Within DFT-LDA, ordered LaZnAs0.5P0.5 [C2/m, #12] (remark: doubtful: it includes the strain energy of another functional's geometry) is found to have an energy of mixing ΔE_mix (reference states: LaZnAs and LaZnP, both in space group P63/mmc) of 3.276 meV atom⁻¹.

Within BEEF-vdW, LiNaMoO4 [I-4] is found to have a formation enthalpy of -2.19 eV atom⁻¹.

Within GGA-PBEsol, Y2Mn3FeAl4C2 [Fmmm, #69] is found to have an energy of mixing ΔE_mix (reference states: YMn2Al2C and YFe2Al2C, both in space group P4/mmm) of 3.271 meV atom⁻¹, a polycrystalline Poisson's ratio ν (Hill average) of 0.229, a polycrystalline longitudinal elastic wave velocity v_l of 7.360 km/s, a transverse elastic wave velocity in the polycrystal of 4.362 km/s and a Debye temperature from elastic constants of 601.4 K.

ordered Hg0.5Zn0.5Te0.25S0.75 [Cm, #8] was studied in TPSSh, where its calculated smallest valence-to-conduction band gap at the same k-point equals 0.296 eV.

Within WC, BiCuO4 [Cmmm, #65] is found to have an electronic density of states near the Fermi level (within about 0.2 eV) of 0.399 states/eV per atom.

As measured, KAlSiO4 (P63) has a volume of 14.32 Å³/atom (diffraction). KAlSiO4 [I-4, #82] was studied in SCAN+rVV10, where its atomic volume equals 15.2 Å^3/atom.

Ga4Bi3Sb [P-43m] was studied in GGA-PBEsol, where its bulk modulus K equals 44 GPa.

Within HSE, PrScSi [I4/mmm, #139] is found to have an electronic density of states near the Fermi level (within about 0.2 eV) of 0.313 states/eV per atom, a spin polarization near E_F of 46.66 % and a largest local spin magnetic moment μ_spin of 2.252 μB.

Ti2Os3P2 [R3m, #160] was studied in TASK, where its harmonic mean of the directional hole effective masses equals 0.274 m₀.

Ga2Sb [P63/mmc, #194] (+1.2% uniaxial strain along [0001]) was studied in MVS, where its electronic density of states near the Fermi level (within about 0.2 eV) equals 0.339 states/eV per atom.

Within GGA-PBEsol, TiCu4Al3 [P4/mmm] is found to have a frequency of the lowest Γ-point optical mode (negative values denote imaginary frequencies) of 94.84 1/cm.

Within HSEsol+SOC, Y4HfZrN6 [C2/m] is found to have an atomic volume of 13.1 Å^3/atom.

rock salt InP (-0.75% uniaxial strain along [111]) was studied in HSE, where its electronic density of states near the Fermi level (within about 0.2 eV) equals 0.441 states/eV per atom, its mean carrier speed at the Fermi energy equals 7.690 10⁵ m/s, its strain energy per atom equals 0.276 meV atom⁻¹ and its uniaxial tensile stress (negative in compression) equals -0.654 GPa.

Within MACE-MPA-0 (machine-learned potential), GaPO4 [I-4, #82] (+1.5% uniaxial strain along [110]) is found to have a strain energy per atom of 0.401 meV atom⁻¹ and a uniaxial tensile stress (negative in compression) of 0.536 GPa.

Experimentally, BCl3 (P63/m) at ambient pressure has a volume of 26.21 Å³/atom (diffraction). Within vdW-DF3-opt2, BCl3 [P63/m] (at 4 GPa) is found to have an atomic volume of 19.6 Å^3/atom.

ZnHfN2 [P3m1, #156] (+3% uniaxial strain along [0001]) was studied in DD-r²SCANH, where its calculated smallest valence-to-conduction band gap at the same k-point equals 3.617 eV.